First-principles data

When tetragonal Fr2AsOF5 (I4mm) (uniaxially strained by -2.4% along [110]) is calculated with DFT-PBEsol, the energy relative to the unstrained cell is 0.818 meV/atom and the uniaxial stress, positive in tension is -0.425 GPa.
We ran revTPSS on trigonal NbTaVN3 (P3m1) (12 GPa) and found that its density of states within about 0.2 eV of the Fermi level is 0.569 states/eV per atom.
When monoclinic PtSrP6 (C2/m) is calculated with DFT (r2SCAN), the elastic Debye temperature is 299.0 K.
We ran DFT-PBEsol on rhombohedral PtHgF6 (R-3) (remark: doubtful) and found that its hole mass (harmonic mean over directions) is 3.086 m_e.
We ran DFT (r2SCAN) on wurtzite AlSb (P63mc) and found that its volume is 29.6 Å³ per atom. Experiment gives AlSb (F-43m) a volume of 28.86 Å³/atom (diffraction).
We ran DFT-PBEsol on triclinic BiIrCa2O6 (P-1) (in the unit cell of Sr2IrBiO6) and found that its net magnetic moment is 0.09 μB per atom.
When monoclinic C5H4N2O2 (P21/m) is calculated with PBEsol+D3(BJ) (remark: doubtful: it includes the strain energy of another functional's geometry), the formation energy is -0.33 eV per atom.
We ran DD-RSH-CAM on orthorhombic AlGaSe3 (Cmc21) (uniaxially strained by +1% along [001]) and found that its computed smallest direct gap is 2.035 eV.